First-principles data

- tetradymite-type Bi2Se2Te, chlorine substitutional on tellurium, 14.3% Cl-doped: r2SCAN+D3(BJ) lattice constant a 4.243 Å, lattice constant c 29.78 Å, mean distance from the doped site to its 6 nearest neighbours 3.245 Å, change in volume per atom 0.421 %
- Ti3Nb13 in Amm2, No. 38: r²SCAN lattice constant a 6.588 Å, lattice constant b 9.293 Å, lattice constant c 9.322 Å
- RbFeSe2 in C2/c: r²SCAN lattice constant a 7.517 Å, lattice constant b 12.21 Å, lattice constant c 5.712 Å; vs experiment: a = 7.476, b = 12.1, c = 5.666 Å (295 K, powder X-ray diffraction, on the paper's own axes)
- M'-gadolinium tantalate, hafnium substitutional on tantalum, 12.5% Hf-doped: GGA-PBEsol lattice constant a 5.157 Å, lattice constant b 5.465 Å, lattice constant c 5.338 Å, mean distance from the doped site to its 6 nearest neighbours 2.095 Å, change in volume per atom 0.188 %